Calculated properties

Compound  Symmetry  System  Theory  Remark  Result  experiment
HfZr₄V₂N₇  No. 8  -  GGA-PBEsol  -  minimum first-shell coordination distance d_min of Hf 2.171 Å; longest Hf–neighbour distance in the first coordination sphere 2.324 Å  -
AlB2-type TaB₂  No. 191  in the unit cell of MoB₂  PET-OMat-S (machine-learned potential)  -  C44 247.4 GPa; isotropic Poisson ratio (VRH) 0.243; longitudinal acoustic velocity (polycrystalline average) 6.639 km s⁻¹; transverse sound velocity v_t of the polycrystalline aggregate 3.866 km s⁻¹; Θ_D (elastic) 618.6 K  unstrained TaB2 (P6/mmm): Debye temperature 545 K
ordered In₀.₂₅Ga₀.₇₅As₀.₇₅Sb₀.₂₅  No. 38  +3% [010]/[100] shear strain  SevenNet-0 (machine-learned potential)  without LO-TO splitting  highest-frequency Γ mode without LO–TO splitting 210 cm-1  -
cubic perovskite SrTiO₃  -  biaxially strained by -1% in the (001) plane  PET-OMAD-S (machine-learned potential)  -  strain energy E_s 2.788 meV per atom; mean biaxial stress (tension positive) -3.881 GPa  -
TiNbC₂  No. 123  at 3 GPa  LDA  -  D(E) averaged from about 0.2 eV below to about 0.2 eV above E_F 0.323 states/eV per atom; Fermi-surface average of v_F 6.206 10⁵ m/s  -
post-perovskite NaMgF₃  -  input structure: Cmcm, No. 63  r²SCAN  -  enthalpy of formation -3.48 eV/atom  NaMgF3 (Pnma): formation enthalpy -1716 kJ/mol (298 K)
ordered Mg₀.₅Zn₀.₅O  No. 156  P3m1 ordering, 50% unlike pairs  HSE  -  theoretical band gap E_g 3.40 eV  Mg0.5Zn0.5O (alloy): band gap 4.5 eV (film, metastable solid solution)
Mg3Hg3S5Se  P3m1  on the lattice of Mg3Pb3S5Se  GGA-PBEsol  -  theoretical band gap E_g 0.00 eV  -
Ga₂AlP₃  No. 21  +3% biaxial (010) strain at constant perpendicular cell length  PET-OMAD-S (machine-learned potential)  -  strain energy E_s 19.07 meV per atom; mean biaxial stress (tension positive) 4.747 GPa  -
6H-ZnS  P63mc  -4.5% uniaxial strain along [0001]  GGA-PBE  -  average lateral strain 1.123 %  -
MoNi₂Al  No. 225  -  PET-OMat-S (machine-learned potential)  without LO-TO splitting  highest-frequency Γ mode without LO–TO splitting 294 cm-1  -
Li₂TaOsO₆  No. 146  -  revPBE  -  theoretical band gap E_g 0.00 eV  -
α-NaS  No. 189  -2% uniaxial deformation along [1-100]  PBE+D4  -  hole effective mass m_h* harmonically averaged over directions 1.053 m0  -
Cr6RuIrN2  P4/mmm  +1% biaxial strain in the (001) plane  GGA-PBE  -  cell volume per atom 11.2 Å³/atom  -
BaN₂  No. 15  -2.4% uniaxial deformation along [100]  r²SCAN  -  longest Ba–neighbour distance in the first coordination sphere 3.055 Å; average lateral strain 0.841 %  -
Ni₂AgSn  No. 225  -  GGA-PBEsol  -  enthalpy of formation -0.10 eV/atom  -